[PET-OMat-S (machine-learned potential)] TaNiSi in F-43m: longitudinal speed of sound in a polycrystal = 5.370 km/s, transverse speed of sound in a polycrystal = 2.575 km/s, elastic Debye temperature = 348.9 K
[SevenNet-0 (machine-learned potential)] NaCl-type SnTe: longitudinal speed of sound in a polycrystal = 3.620 km/s, transverse speed of sound in a polycrystal = 2.064 km/s, elastic Debye temperature = 213.2 K [measured: longitudinal speed of sound = 3250 m/s (ultrasonic pulse echo), transverse speed of sound = 1838 m/s, Debye temperature = 150 K (rock salt, 300 K)]
[DFT-LDA] YZn in R-3m: longitudinal speed of sound in a polycrystal = 3.745 km/s, transverse speed of sound in a polycrystal = 1.889 km/s, elastic Debye temperature = 222.1 K [measured: YZn (Pm-3m): Debye temperature = 306.8 K (single crystal, from elastic constants, single-crystal elastic constants)]
[MACE-MPA-0+D3(BJ) (machine-learned potential)] zinc-blende CdTe in F-43m: longitudinal speed of sound in a polycrystal = 3.033 km/s, transverse speed of sound in a polycrystal = 1.362 km/s, elastic Debye temperature = 139.7 K [measured: longitudinal speed of sound = 3.08 km/s, transverse speed of sound = 1.7 km/s (zincblende, 300 K), Debye temperature = 158 K (from elastic constants, from measured elastic constants)]
[SevenNet-0 (machine-learned potential)] Sr4Te3Se in Pm-3m: longitudinal speed of sound in a polycrystal = 3.570 km/s, transverse speed of sound in a polycrystal = 2.014 km/s, elastic Debye temperature = 201.3 K
[CHGNet 0.3.0 (machine-learned potential)] CsCl-type IrAl: longitudinal speed of sound in a polycrystal = 4.773 km/s, transverse speed of sound in a polycrystal = 2.104 km/s, elastic Debye temperature = 295.3 K
[SevenNet-l3i5+D3(BJ) (machine-learned potential)] Ba2PbSnO6 in Fm-3m, no. 225: longitudinal speed of sound in a polycrystal = 5.562 km/s, transverse speed of sound in a polycrystal = 3.186 km/s, elastic Debye temperature = 424.0 K
[DFT (PBEsol)] Al4PAs2Sb in Pmm2, no. 25: longitudinal speed of sound in a polycrystal = 5.773 km/s, transverse speed of sound in a polycrystal = 3.234 km/s, elastic Debye temperature = 373.1 K
[PET-MAD-S 1.6 (machine-learned potential)] L12 Pt3Sn in Pm-3m: longitudinal speed of sound in a polycrystal = 3.666 km/s, transverse speed of sound in a polycrystal = 1.643 km/s, elastic Debye temperature = 218.0 K
[PET-OMat-S (machine-learned potential)] MoAu7 in Fm-3m, no. 225: longitudinal speed of sound in a polycrystal = 2.970 km/s, transverse speed of sound in a polycrystal = 0.941 km/s, elastic Debye temperature = 121.9 K
[DFT (PBE)] LaIn3 in Pm-3m, no. 221: longitudinal speed of sound in a polycrystal = 3.447 km/s, transverse speed of sound in a polycrystal = 1.953 km/s, elastic Debye temperature = 213.9 K [measured: Debye temperature = 194 K (calorimetric, specific heat at 1.5-4.2 K)]
[DFT (PBE)] GaSb: longitudinal speed of sound in a polycrystal = 3.961 km/s, transverse speed of sound in a polycrystal = 2.330 km/s, elastic Debye temperature = 247.4 K [measured: longitudinal speed of sound = 4.3 km/s, transverse speed of sound = 2.52 km/s, Debye temperature = 266 K (zincblende, 300 K)]